DFT results

B3LYP gives ZnTe (zinc telluride) a stiffness matrix element C33 of 62.6 GPa, a stiffness matrix element C44 of 30.7 GPa and a stiffness matrix element C66 of 30.7 GPa. As measured, ZnTe (F-43m) has a C44 of 31.3 GPa (B3, single crystal, 295 K). LDA gives rhombohedral B4C a stiffness matrix element C33 of 542 GPa, a stiffness matrix element C44 of 143 GPa and a stiffness matrix element C66 of 195 GPa. r2SCAN0 predicts that scheelite-type CaMoO4 (I4_1/a) has a stiffness matrix element C33 of 138 GPa, a stiffness matrix element C44 of 39.2 GPa and a stiffness matrix element C66 of 49.2 GPa. In experiments on it, the C33 is 128.2 GPa (tetragonal, single crystal, 298 K), the C44 is 36.9 GPa (tetragonal 4/m, single crystal) and the C66 is 46.1 GPa (single crystal, 293 K). HSEsol predicts that orthorhombic Mg10Si3O14(OH)4 (Pnn2) has a stiffness matrix element C33 of 298 GPa, a stiffness matrix element C44 of 94.7 GPa and a stiffness matrix element C66 of 94.5 GPa. revPBE predicts that hcp Y (P63/mmc) has a stiffness matrix element C33 of 77.7 GPa, a stiffness matrix element C44 of 24.5 GPa and a stiffness matrix element C66 of 25.2 GPa. Experiment gives it a C33 of 76.9 GPa (295 K, measured values compiled by Hearmon), a C44 of 24.3 GPa (hexagonal, single crystal, 298 K) and a C66 of 24.7 GPa. revPBE+D3 predicts that B1 HfC has a stiffness matrix element C33 of 543 GPa, a stiffness matrix element C44 of 176 GPa and a stiffness matrix element C66 of 176 GPa. In the lab, HfC (Fm-3m) shows a C44 of 180 GPa. PBE+D3 predicts that L12 ScAl3 (Pm-3m) has a stiffness matrix element C33 of 197 GPa, a stiffness matrix element C44 of 81.8 GPa and a stiffness matrix element C66 of 81.8 GPa. optB86b-vdW predicts that CeRu4Sb12 (Im-3) has a stiffness matrix element C33 of 206 GPa, a stiffness matrix element C44 of 46.3 GPa and a stiffness matrix element C66 of 46.3 GPa.